Computed values

When a 2D sheet of CdCl2 [#166] (1 layer) is calculated with HSE06@PBE, the computed electronic band gap is 5.28 eV. As measured, bulk CdCl2 (R-3m) has a band gap of 6.4 eV (single crystal, near-normal-incidence reflectance).